First-principles data

According to PBE+D3(BJ), ordered MoS₀.₂₅Se₁.₇₅ (Cm) (uniaxially strained by -0.8% along [010]) has a calculated Eg of 0.71 eV.

Experimentally, MoN (hexagonal, ordered, P63mc) has a band gap of 0 eV (a metal, no gap). At the rev-vdW-DF2 level, WC-type MoN (P-6m2) shows a calculated Eg of 0.00 eV.

Measurements on Mg2Sn (Fm-3m) find a band gap of 0.33 eV (antifluorite, 0 K). According to GW (G0W0@PBE), antifluorite Mg₂Sn has a calculated Eg of 0.24 eV.

According to SCAN, ScGe₂SbS₅ (P3m1) has a calculated Eg of 0.86 eV.

At the PBE level, Hg-1223 (HgBa₂Ca₂Cu₃O₈) (biaxially strained by -1.5% in the (100) plane) shows a calculated Eg of 0.00 eV.

At the PBEsol level, LaTaO4 (P-4m2) (at 4.5 GPa) shows a calculated Eg of 1.91 eV.

According to r2SCAN+D3(BJ), AlB₆N₆As (Fmm2) has a calculated Eg of 0.00 eV.

At the PBEsol level, Sr₃CdF₈ (Pm-3m) shows a calculated Eg of 4.62 eV.

At the LDA level, K₅AgTe₃ (P-62m) shows a calculated Eg of 1.05 eV.

According to LDA, ordered Ta₁.₅Nb₁.₅CB₂ (P-3m1) has a calculated Eg of 0.00 eV.

According to AM05, ordered Ge₀.₅Si₀.₅ZrO₄ (Cmm2) (Cmm2 ordered phase, 60% dissimilar pairs) has a calculated Eg of 2.57 eV.

At the PBE level, Ba2SrSn3O9 (P4/mmm) (remark: doubtful) shows a calculated Eg of 0.64 eV.

At the HSEsol level, ordered SnS₀.₂₅Se₀.₅Te₀.₂₅ (Pmm2) (biaxially strained by -2% in the (001) plane) shows a calculated Eg of 0.00 eV.

According to PBE, LiPt7 (Fm-3m) has a calculated Eg of 0.00 eV.

When Cu2O (Pn-3m) is measured, the band gap is 2.17 eV (0 K, direct). At the PBEsol+D3 level, Cu2O (Pn-3m) shows a calculated Eg of 0.54 eV.

According to PBE+D3(BJ), PtSSe (P1) has a calculated Eg of 0.00 eV.

According to rSCAN, WMoSe3Te (P3m1) has a calculated Eg of 0.73 eV.

At the HSEsol level, TiSiC2 (P3m1) (on the lattice of HfSiC2) shows a calculated Eg of 1.24 eV.

Experimentally, KCuZrS3 (Cmcm) has an optical gap of 1.4 eV (at an unstated temperature, by diffuse reflectance, on a powder). According to LDA, KCuZrS₃ (Cmcm) (biaxially strained by +2% in the (100) plane) has a calculated Eg of 0.40 eV.

According to PBE0@PBE, YLiS₂O₈ (Amm2) (under 10 GPa) has a calculated Eg of 8.21 eV.

In the lab, MgSiAs2 (I-42d) shows a band gap of 1.83 eV. According to HSE06@PBE, chalcopyrite MgSiAs₂ has a calculated Eg of 1.75 eV.

At the r²SCAN level, LiYCu₄ (F-43m) shows a calculated Eg of 0.00 eV.

Experimentally, unstrained LiNbO3 (R3c) has a band gap of 4.0 eV (approximate value). According to PBE, LiNbO₃ (C2/m) (uniaxially strained by -1.6% along [100]) has a calculated Eg of 3.56 eV.

At the HSE06@PBE level, Ge₃N₄ (I-43d) shows a calculated Eg of 3.34 eV.